Simulation summary

CsInO2 [R-3m]; PBEsol+D3; mean atomic volume: 16.4 Å3/atom
MgCdZn2S4 [P-42m], (001) plane strained biaxially by -1%; PBEsol; mean atomic volume: 21.1 Å3/atom
LaSc2O4I [P4/mmm]; MACE-MPA-0 (machine-learned potential); mean atomic volume: 17.8 Å3/atom
W3Co [Pm-3n]; r2SCAN; mean atomic volume: 14.7 Å3/atom
Ga2AlN3 [P3m1], uniaxial strain ε = +1.5% along [0001]; r2SCAN; mean atomic volume: 11.2 Å3/atom
NaGaSnO4 [I-4]; LDA (remark: doubtful: it relaxed to a cell whose proportions differ from the given one's by over 8%); mean atomic volume: 15.0 Å3/atom
C6H4ClNO2 [P1], at 1 gigapascals; r2SCAN+D3(BJ); mean atomic volume: 10.2 Å3/atom [measured: C6H4ClNO2 (P1) at ambient pressure: volume 11.08 Å³/atom (90 K, diffraction)]
HgTe [F-43m]; PBEsol+SOC; mean atomic volume: 34.4 Å3/atom [measured: volume 34.01 Å³/atom (diffraction)]
B4AsN3 [P-43m]; HSE06; mean atomic volume: 7.6 Å3/atom
Ag2HgSiS2Se2 [Fmm2]; PBEsol; mean atomic volume: 23.4 Å3/atom
PbCdSn2TeSe3 [Pmmm]; r2SCAN; mean atomic volume: 27.9 Å3/atom
CsAgHgSe2 [I-4m2]; HSE06; mean atomic volume: 29.9 Å3/atom